Simulation summary

Q: What does DFT-PBE give for a neutral N vacancy (site 5 of 6) in GaAl2N3 (Cm) (36-atom cell)?
A: The mean outward shift of the defect site's first shell of neighbours is -0.068 Å and the largest shift of a host atom is 0.105 Å.

Q: What does DFT-HSE06 give for the (110) face of cubic CdTe (4.7 Å film)?
A: The computed smallest direct gap is 2.692 eV.
Experimentally, bulk CdTe (F-43m) has a band gap of 1.45 eV (298 K).

Task: estimate the WC result for the (110) face of L10 PtFe (7.6 Å film).
Answer: density of states within about 0.2 eV of the Fermi level 1.115 states/eV per atom, spin polarisation near the Fermi level -49.71 % and largest spin moment on one atom 3.087 μB

Task: estimate the rSCAN result for cubic ordered Al₀.₇₅Ga₀.₂₅P (P-43m).
Answer: hole mass (harmonic mean over directions) 0.329 m_e

Task: estimate the DFT-PBE result for a sheet of Si4H (with Cl for the outermost H).
Answer: mean distance to the nearest neighbour 2.249 Å, height between the outermost atoms 14.37 Å and distance from a replaced site to the nearest atom of the rest of the film 2.076 Å

Task: estimate the DFT-r2SCAN result for the (100) face of tetragonal In₃Mg (I4/mmm) (9.2 Å film).
Answer: surface energy 0.52 J/m²

Task: estimate the DFT-r2SCAN result for the (010) face of monoclinic SiO₂ (Cc) (8.7 Å film).
Answer: computed smallest direct gap 2.364 eV
In the lab, bulk SiO2 (P42/mnm) shows an optical gap of 8.75 eV (single crystal, 290 K, optical absorption threshold).

Task: estimate the revPBE+D3(BJ) result for β-LiAsSe₂ (remark: doubtful: it includes the strain energy of another functional's geometry).
Answer: formation energy -0.59 eV per atom

Q: What does SevenNet-0 (machine-learned potential) give for the (100) surface of cementite (Fe3C) (Pnma) (7.5 Å film)?
A: The surface energy is 2.89 J/m².

Task: estimate the DFT-PBEsol result for a neutral selenium-on-hafnium antisite defect (Se(Hf)) in orthorhombic HfSiSe (Pmmn) (under -1% of biaxial strain in the (100) plane, 24-atom cell).
Answer: computed gap between filled and empty levels 0.000 eV

Task: estimate the DFT-r2SCAN result for a neutral tungsten-on-molybdenum antisite defect (W(Mo)) (site 2 of 3) in trigonal ordered W₀.₂₅Mo₀.₇₅S₁.₅Se₀.₅ (P3m1) (36-atom cell, from the pure elements) (remark: doubtful: it includes the strain energy of another functional's geometry).
Answer: formation energy 0.32 eV

Q: What does DFT-PBEsol give for the (100) face of orthorhombic Co₂MnWP₂ (Pmn2₁) (3.5 Å film)?
A: The net magnetic moment is 0.58 μB per atom.

Q: What does DFT-PBEsol give for an isolated sheet of monoclinic Ni₂FeBr₆ (C2/m) (1 layer)?
A: The largest spin moment on one atom is 3.537 μB.

Task: estimate the PBE+D3(BJ) result for an isolated sheet of monoclinic SnTiS₄ (P2/m) (1 layer).
Answer: formation energy -0.80 eV per atom

Q: What does PET-OMAD-S (machine-learned potential) give for cubic CuTa₃ (Pm-3m)?
A: The volume is 16.2 Å³ per atom.

Task: estimate the DFT-PBE result for ScInGe2O7 (C2).
Answer: bulk modulus 134 GPa

Task: estimate the DFT-PBE result for the (11-20) surface of NbSbF (R3m) (7.6 Å film).
Answer: density of states within about 0.2 eV of the Fermi level 0.619 states/eV per atom

Task: estimate the HSE06@PBE result for monoclinic GaLiSiO₄ (C2/m).
Answer: computed widest gap near the Fermi level 5.446 eV and computed gap between filled and empty levels 5.446 eV

Task: estimate the DFT-PBE result for ZrHf3O8 (C222) (remark: doubtful).
Answer: hole mass (harmonic mean over directions) 1.899 m_e

Q: What does DFT-PBEsol give for a (0001) film of Y (about 11 Å thick, with La for the outermost Y)?
A: The computed band gap is 0.00 eV.

Q: What does DFT-PBE give for a gallium atom occupying a silicon lattice site (Ga(Si)) in C54 TiSi₂ (25% Ga)?
A: The lattice constant a is 4.878 Å, the lattice constant b is 8.368 Å, the lattice constant c is 8.694 Å, the mean distance from the doped site to its 10 nearest neighbours is 2.718 Å and the change in volume per atom is 4.370 %.

Q: What does DFT-HSE06 give for a neutral phosphorus vacancy (V(P)) (site 1 of 5) in monoclinic GaB₄P₅ (Cm) (30-atom cell)?
A: The computed widest gap near the Fermi level is 0.434 eV and the computed gap between filled and empty levels is 0.000 eV.

Q: What does DFT-PBEsol give for monoclinic GaPN₂O (Cm)?
A: The volume is 11.8 Å³ per atom.

Task: estimate the DFT (LDA) result for a neutral tungsten vacancy (V(W)) (site 3 of 3) in hexagonal ordered WS₁.₅Se₀.₅ (P-6m2) (36-atom cell) (remark: doubtful: the moment doesn't fit the electron count, so bands are partly filled on this k-mesh).
Answer: net spin moment of the cell 0.622 μB and largest spin moment on one atom 0.073 μB

Task: estimate the DFT-PBEsol result for the (010) face of monoclinic VTiO₄ (Pc) (13.7 Å film).
Answer: mean distance to the nearest neighbour 1.836 Å, distance between the film's outermost nuclei 13.28 Å and shortest distance between two atoms 1.730 Å

Q: What does DFT-PBEsol give for the (100) face of orthorhombic PtZrSi₂ (Pmn2₁) (6.1 Å film)?
A: The surface energy is 1.44 J/m².

Q: What does DFT (LDA) give for the (110) face of tetragonal Zr₃Si (P4₂/n) (7.7 Å film) (remark: doubtful: it includes the strain energy of another functional's geometry)?
A: The surface energy is 1.95 J/m².

Q: What does revPBE give for orthorhombic Pb₂TlCsBr₆ (Pmn2₁) (remark: doubtful: it includes the strain energy of another functional's geometry)?
A: The energy of mixing from CsPbBr3 and TlPbBr3 in the Pnma structure is 1.482 meV/atom.

Q: What does DFT-PBEsol give for the (010) face of M'-TaYO₄ (5.4 Å film)?
A: The electron affinity is 3.04 eV.

Task: estimate the SCAN result for cubic Si (Ia-3).
Answer: computed gap between filled and empty levels 0.000 eV

Task: estimate the revPBE result for Ta6SnPb (Pm-3) (remark: doubtful).
Answer: density of states within about 0.4 eV of the Fermi level 0.889 states/eV per atom

Q: What does DFT-PBE give for a boron atom occupying a carbon lattice site (B(C)) in cubic Ti₂C (12.5% B)?
A: The density of states within about 0.4 eV of the Fermi level is 0.585 states/eV per atom.